crystal & symmetry & method & formation energy [eV/atom] & measured \\
\hline
Li2SnF6 & #162 & r²SCAN+rVV10 & -3.04 & - \\
NaCu15Zn8Sn8OTe7Se24 & #1 & HSEsol & -0.50 & - \\
Cs3Li2GeAsP2 & #21 & rev-vdW-DF2 & -0.52 & - \\
CdSnO3 & R3c & HSE & -1.43 & - \\
Ba2Sc2O5 & Pbam & r²SCAN & -3.42 & - \\
Ba5As3O & #140 & r²SCAN+rVV10 & -1.67 & - \\
Be2WMoN4 & #31 & r²SCAN & -0.92 & - \\
Na5InC12(BH4)2 & #156 & r²SCAN+rVV10 & -0.16 & - \\
Hf2Ta3C5 & #12 & r²SCAN & -0.88 & - \\
Cs2CaLu4Te8 & Pmma & r²SCAN+rVV10 & -1.61 & - \\
Y11Ta4TcO28 & #1 & r²SCAN & -3.55 & - \\
Hg2In3AlSn2P8 & #81 & r²SCAN+rVV10 & -0.22 & - \\
Ba2IrTaO6 & Fm-3m & r²SCAN & -2.67 & - \\
Nb2Pt9B4 & P4/mmm & r²SCAN+rVV10 & -0.29 & - \\
TiSi2O6 & #96 & HSE & -2.99 & - \\
MgHf2O5 & #63 & r²SCAN & -3.55 & - \\
Co8N & #225 & r²SCAN & 0.08 & - \\
RbAgZrTeSe2 & #63 & r²SCAN+rVV10 & -1.11 & - \\
Y2Cu2O5 & #33 & r²SCAN+U & -2.54 & formation enthalpy -2210 kJ/mol, or -2.545 eV/atom (powder, 298.15 K) \\
Pt2CuB & #71 & r²SCAN & -0.25 & - \\
NiTi(PO4)2 & #12 & r²SCAN & -2.43 & - \\
Be2Al5Si2As9 & #5 & HSE & -0.44 & - \\
ScGeO & P4/nmm & r²SCAN & -2.25 & - \\
Tl3PaF8 & I4/mcm & PBE0 & -2.98 & - \\
IrGe4 & #152 & r²SCAN & -0.12 & - \\
Mg3NiSi4P8 & #5 & r²SCAN & -0.42 & - \\
Mo5N6 & #193 & LDA & -0.87 & - \\
Cs5As3O10 & #92 & r²SCAN+rVV10 & -1.84 & - \\
BaZnSi & P-6m2 & r²SCAN & -0.47 & - \\
Ag2GaO3 & #193 & r²SCAN & -0.95 & - \\
CoTi3TaO10 & #12 & r²SCAN & -2.89 & - \\
Y3O & #182 & r²SCAN & -1.52 & - \\